Computed values

With r²SCAN, we obtain for trigonal Sr$_3$Ga$_3$Ge$_2$SbO$_{14}$ in P321 (-1.5% biaxial strain parallel to (0001)) a minimum optical phonon frequency ω$_{min}$ at the Γ point (imaginary modes negative) of 46.76 cm⁻¹, a mean electronic dielectric constant ε$_∞$ of 3.265, a directionally averaged long-wavelength refractive index of 1.807 and a signed birefringence (n$_ε$ − n$_ω$) of 0.041.

With PBEsol, we obtain for triclinic Cd$_2$SnSiAsSb$_3$ in P1 a compression modulus of 49 GPa.

Calculations on rhombohedral Ga$_5$AlP$_2$As$_4$ in R3 (+3.6% strain along [1$\bar{1}$00], no Poisson relaxation) with r²SCAN+D3(BJ) yield a calculated minimum direct band gap of 0.923 eV.

With LDA, we obtain for trigonal Pt$_2$SSe$_3$ in P$\bar{3}$m1 (remark: doubtful: it relaxed to a cell whose proportions differ from the given one's by over 8%) a formation energy of -0.45 eV atom⁻¹.

Calculations on fluorite-type PtAl2 in Fm-3m (-3.6% uniaxial strain along [001]) with r²SCAN (remark: without LO-TO splitting) yield an ω$_{max}$(Γ) of 334 cm⁻¹.

Experimentally, FeS2 (Pa-3) has a thermal conductivity of 37.9 W/(m K) (pyrite, 273 K). Calculations on cubic FeS$_2$ with PBEsol yield a minimum optical phonon frequency ω$_{min}$ at the Γ point (imaginary modes negative) of 222.2 cm⁻¹, a mean κ$_{lat}$ (T = 300 K) of 49.35 W/mK and a direction-averaged lattice contribution to the thermal conductivity at 300 K with every element isotopically pure of 53.42 W/mK.

Calculations on orthorhombic TaNbPt$_3$ in Cmcm with PBEsol yield a G$_H$ of 113.8 GPa, a Young's modulus (Voigt–Reuss–Hill average) of 297.8 GPa, a ν$_H$ of 0.308, a longitudinal wave velocity of the polycrystalline aggregate of 4.757 km s⁻¹, an aggregate shear-wave velocity V$_S$ of 2.505 km s⁻¹ and a θ$_D$^el of 332.8 K.

With MN15-L, we obtain for cubic Ge$_5$SiN$_8$ in F$\bar{4}$3m (+1.5% biaxial strain parallel to (111)) a calculated energy gap of 2.50 eV.

Calculations on tetragonal LaAg$_2$GeSi in I4mm ((001) plane strained biaxially by +2.4%, remaining dimensions unchanged) with SevenNet-0 (machine-learned potential) yield a strain energy E$_s$ of 11.87 meV atom⁻¹ and a half-trace of the in-plane stress tensor (compression negative) of 3.645 GPa.

Calculations on tetragonal LiFeI$_4$ in I$\bar{4}$ with PBEsol+U yield a calculated energy gap of 1.43 eV.

As measured, CuAl2 (I4/mcm) has a volume of 14.96 Å³/atom (diffraction). With HSE06, we obtain for orthorhombic CuAl$_2$ in Cmmm a volume of 14.7 Å³/atom.

Calculations on tetragonal BaCa$_2$PSb in P4mm with PBEsol yield a mean electronic dielectric constant ε$_∞$ of 7.328 and a directionally averaged long-wavelength refractive index of 2.707.

Calculations on rhombohedral Mg$_3$InGaO$_6$ in R3m with PBEsol yield a volume of 11.8 Å³/atom.

With PBEsol+SOC, we obtain for orthorhombic NbAsS in Immm a mean density of states in a window of roughly ±0.2 eV centred on E$_F$ of 0.812 states/eV per atom.

Calculations on triclinic YCuTe$_2$O$_8$ in P$\bar{1}$ with MACE-MPA-0 (machine-learned potential) (remark: doubtful: it relaxed to a cell whose proportions differ from the given one's by over 8%) yield a volume of 13.5 Å³/atom.

With PBEsol, we obtain for AgSnGaF6 in P3 (+1.5% biaxial strain in the (0001) plane) a minimum optical phonon frequency ω$_{min}$ at the Γ point (imaginary modes negative) of 68.18 cm⁻¹, a mean electronic dielectric constant ε$_∞$ of 3.187, a directionally averaged long-wavelength refractive index of 1.785 and a signed birefringence (n$_ε$ − n$_ω$) of -0.103.